{"compound": "orthorhombic Ba₂ZnP₂", "space_group": "Ibam, no. 72", "method": "r²SCAN", "atomic volume [Å3/atom]": 28.7}
{"compound": "cubic K₃BiS₃", "space_group": "P2₁3, no. 198", "method": "GGA-PBEsol", "atomic volume [Å3/atom]": 29.3, "lab value": "volume 30.13 Å³/atom (298 K, diffraction)"}
{"compound": "SrAs3", "space_group": "C2/m", "method": "r2SCAN+rVV10", "atomic volume [Å3/atom]": 25.0}
{"compound": "hexagonal Rh₃TlBi₂", "space_group": "P6/mmm, no. 191", "method": "r2SCAN+rVV10", "atomic volume [Å3/atom]": 20.9}
{"compound": "rhombohedral GaBP₂", "space_group": "R3m, no. 160", "method": "r²SCAN", "atomic volume [Å3/atom]": 15.8}
{"compound": "tetragonal CsIr₂As₂", "space_group": "I4/mmm, no. 139", "method": "GGA-PBEsol", "atomic volume [Å3/atom]": 23.3}
{"compound": "monoclinic RbNa₂Nb₃O₉", "space_group": "Cm, no. 8", "method": "r2SCAN+rVV10", "atomic volume [Å3/atom]": 12.7}
{"compound": "cubic SrPbO₃ (strontium plumbate)", "space_group": "Pm-3m, no. 221", "method": "r²SCAN", "atomic volume [Å3/atom]": 15.1, "lab value": "SrPbO3 (Pnma): volume 14.54 Å³/atom (diffraction)"}